Computed values

When the rubidium lithium cadmium fluoride Rb2LiCdF6 (Fm-3m) (biaxial ε∥ = +1%, (001) plane) is calculated with optB88-vdW, the D(E) averaged from about 0.2 eV below to about 0.2 eV above EF is 0.878 states/eV per atom, the E_strained − E_unstrained is 0.816 meV/atom and the average of the two in-plane principal stresses (tension taken as positive) is 0.667 GPa.
We ran DFT (r2SCAN) on kesterite-type ZnCu2GeTe4 (at a pressure of 1.5 GPa) and found that its volume change is -2.553 %.
We ran SevenNet-l3i5 (machine-learned potential) on the calcium chromium iridium germanide CaCrIrGe2 (I-4m2) and found that its heat of formation is -0.43 eV/atom.
We ran optB88-vdW on ZrHfCN (P4mm) and found that its heat of formation is -1.67 eV/atom.
When LiAg2 (Fd-3m) is calculated with DFT-PBEsol, the bulk modulus is 66 GPa.
When intermetallic Pt2NiCu5 (C2/m) is calculated with DFT-PBEsol, the heat of formation is -0.02 eV/atom.
We ran hybrid DFT (HSE06) on GeSi11 (P31m) and found that its computed band gap Eg is 0.98 eV.
When YbCo2O4 (P2/m) is calculated with PET-OMat-S (machine-learned potential), the bulk modulus is 137 GPa.
When NaHSe (P4mm) is calculated with rev-vdW-DF2, the me* is 0.34 m0.
We ran DFT-PBEsol on intermetallic Zr2Co2Li (Immm) (uniaxial strain ε = -2% along [010]) and found that its reflectance R at λ = 589 nm is 53.25 %, its refractive index n (λ = 589 nm) is 3.284, its k at 589 nm is 3.122, its refractive index n (λ = 193 nm) is 0.759 and its k at 193 nm is 2.106.
When Na2HgMnCl6 (R3) is calculated with DFT (r2SCAN), the computed band gap Eg is 1.48 eV.
When intermetallic NbAuAl (P6_3/mmc) is calculated with DFT-PBEsol, the stiffness matrix element C33 is 239.6 GPa, the stiffness matrix element C44 is 82.11 GPa, the νH is 0.305, the longitudinal sound velocity vl (polycrystalline) is 5.075 km s⁻¹, the aggregate shear-wave velocity VS is 2.688 km s⁻¹ and the Debye temperature from elastic constants is 351.8 K.
When the calcium neodymium ruthenium oxide Ca2NdRuO6 (Fm-3m) is calculated with DFT-PBEsol (remark: doubtful), the mass density is 5.196 g/cm^3, the average distance from each atom to its closest neighbor is 2.140 angstrom, the lattice parameter along the a axis is 8.137 angstrom and the Ca-site bond length averaged over the 12 nearest neighbours is 2.879 angstrom.
We ran PET-OMAD-S (machine-learned potential) on intermetallic Sc4AuAg2In (R-3m) and found that its Hill shear modulus is 32.32 GPa, its E_VRH is 86.44 GPa, its stiffness matrix element C11 is 141.8 GPa, its stiffness matrix element C12 is 71.29 GPa, its stiffness matrix element C13 is 51.89 GPa and its stiffness matrix element C33 is 162.8 GPa.
When intermetallic ScPd2Al3 (P6/mmm) is calculated with DFT (r2SCAN), the volume is 16.6 Å^3/atom.
When AlB2-type TaB2 (P6/mmm) is calculated with DFT (r2SCAN), the volume is 9.1 Å^3/atom. In the lab, it shows a volume of 8.81 Å³/atom (diffraction).